First-principles data

Ti3CoSi2 (Pnnm) by SevenNet-l3i5 (machine-learned potential) => atomic volume 14.3 Å³ per atom
Co2As2O7 (P1) by PBEsol+DMFT (remark: not the ground state) => largest paramagnetic-state d-shell local moment at long times 2.871 μB, highest instantaneous on-site magnetic moment of the d electrons 2.897 μB
ErFe2Si2 (I4/mmm) by PBEsol => unit-cell parameter a 3.888 Å, c 9.493 Å; vs measured: a = 3.889, c = 9.899 Å (ThCr2Si2 type)
SnSi4C2Ge3 (Cm) by PBEsol => D(E) averaged from about 0.4 eV below to about 0.4 eV above EF 0.162 states/eV per atom
(1 0 1)-oriented PtCuGa4 surface (P4/mmm), film thickness 10.1 Å by HSE06 (remark: doubtful: it includes the strain energy of another functional's geometry) => surface energy σ 1.02 J/m²
ordered InP0.6As0.4 (C2) by PBEsol (remark: without LO-TO splitting) => maximum zone-center phonon frequency (no LO-TO splitting) 326 cm⁻¹
Ba2Au3Zn4Sn (C222), Cd_Zn center (site 2 of 3), 1 out of 12 by PET-MAD-S 1.6 (machine-learned potential) => substitution energy E_sub 0.09 eV
(0 0 1)-oriented CrPd5Au6 surface (Immm), film thickness 11.9 Å by r²SCAN (remark: not the ground state) => D(E) averaged from about 0.2 eV below to about 0.2 eV above EF 0.626 states/eV per atom, spin polarization ratio near the Fermi energy 25.14 %, largest local magnetic moment (spin contribution) 3.727 μB
Ge4Se7O (P1) by PBEsol => CBM effective mass 0.56 m_e
LaLu5IrTe2 (Amm2) by PBEsol => D(E) averaged from about 0.4 eV below to about 0.4 eV above EF 0.788 states/eV per atom, shear modulus (VRH average) 35.63 GPa, E_Hill 90.33 GPa, maximum zone-centre vibrational frequency of the computational cell 146.3 cm⁻¹, isotropic Poisson ratio (VRH) 0.268, polycrystalline longitudinal elastic wave velocity vl 3.236 km s⁻¹
Ba2In2O5 (C2/c), Ge_In center, 1 out of 8 by PBEsol => calculated maximum bandgap in the neighbourhood of the Fermi energy 0.935 eV, calculated electronic gap between occupied and empty levels 0.000 eV; vs measured: Ba2In2O5 (Ima2): optical gap = 2.94 eV (at an unstated temperature, by diffuse reflectance spectroscopy, on a polycrystal)
PbTi2SnO6 (Amm2) by MACE-MPA-0 (machine-learned potential) (remark: doubtful: it relaxed to a cell whose proportions differ from the given one's by over 8%) => E_form -2.48 eV per atom
Pt4NiAu (P4/mmm), (110) surface, 7.8 Å film by r2SCAN+rVV10 (remark: doubtful: it includes the strain energy of another functional's geometry) => surface energy σ 2.35 J/m²
CsTaAs2O8 (C2/m) by r²SCAN (remark: doubtful: two programs disagree under PBEsol) => CBM effective mass 1.02 m_e
Sc6IrO12 (R-3), neutral H_i center, supercell of 38 atoms by OFR2 => total spin moment per cell 5 μB, largest local magnetic moment (spin contribution) 1.456 μB
(0 1 0)-oriented Pd3NiZn2 surface (Cmmm), film thickness 12.7 Å by HSE06 => D(E) averaged from about 0.2 eV below to about 0.2 eV above EF 0.258 states/eV per atom, spin polarization ratio near the Fermi energy 2.03 %, largest local magnetic moment (spin contribution) 1.044 μB
Rh2NiZn3 (P4/mmm) by MACE-MPA-0 (machine-learned potential) => atomic volume 13.3 Å³ per atom
ordered Si1.5Ge0.5C (P1), Al_Si center (site 1 of 6), 1 out of 12 by r²SCAN => unit-cell parameter a 3.249 Å, unit cell dimension b 5.943 Å, c 8.879 Å, average distance from the impurity site to the 3 nearest atoms 1.997 Å, atomic volume change ΔΩ/Ω0 0.583 %
MnFeS2 (P-4m2), two-dimensional crystal, 1-layer slab by PBEsol+DMFT => calculated energy band gap 0.00 eV
VPt2Se4Te2 (C2/m), neutral V-on-Te antisite, 27-atom cell, from the pure elements by r2SCAN+D3(BJ)-ATM (remark: doubtful: it includes the strain energy of another functional's geometry) => formation energy E_f 0.92 eV
(0 1 0)-oriented ordered Sr0.2Ca0.8O surface (C2/m), film thickness 6.8 Å by SevenNet-0 (machine-learned potential) => surface energy σ 1.19 J/m²
La2Pd4GeAs3 (P-4m2), neutral Pd vacancy (site 3 of 3), 30-atom cell by N12 => D(E) averaged from about 0.4 eV below to about 0.4 eV above EF 0.514 states/eV per atom
Rb2NaMnF6 (I4/mmm), Zn_Mn center, 1 out of 4 by r²SCAN => unit-cell parameter a 5.924 Å, c 8.533 Å, average distance from the impurity site to the 4 nearest atoms 2.020 Å, atomic volume change ΔΩ/Ω0 -0.274 %
SnAs4S7 (Cm) by PET-MAD-S 1.6 (machine-learned potential) (remark: doubtful: it relaxed to a cell whose proportions differ from the given one's by over 8%) => maximum zone-centre vibrational frequency of the computational cell 447.0 cm⁻¹
Ta5Nb2Co6 (R-3m), (10-11) surface, 4.2 Å film by r²SCAN => work function φ 4.20 eV
ZrTaC2 (C2/m), (010) surface, 6.4 Å film by BLYP => work function φ 3.04 eV
Sc4ZrNi5 (P4/mmm) by PBEsol => lowest q = 0 optical phonon frequency ν_opt (minus sign if imaginary) 56.64 cm⁻¹
(1 0 0)-oriented Li2CN2 surface (I4/mmm), film thickness 3.7 Å by PBEsol => calculated smallest direct gap 3.635 eV
Ru5Pt2 (Immm), (010) surface, 7.6 Å film by HSE06 (remark: doubtful: it includes the strain energy of another functional's geometry) => surface energy σ 2.92 J/m²
(1 0 1)-oriented CaZn surface (Pm-3m), film thickness 10.2 Å by r²SCAN => work function φ 3.10 eV
Cu5Si2S7 (C2), neutral N_i center, supercell of 28 atoms by HSE06 => D(E) averaged from about 0.4 eV below to about 0.4 eV above EF 0.237 states/eV per atom
(1 0 0)-oriented CuZrP2 surface (P4/nmm), film thickness 3.6 Å by MS-B86bl (remark: doubtful: it includes the strain energy of another functional's geometry) => surface energy σ 1.26 J/m²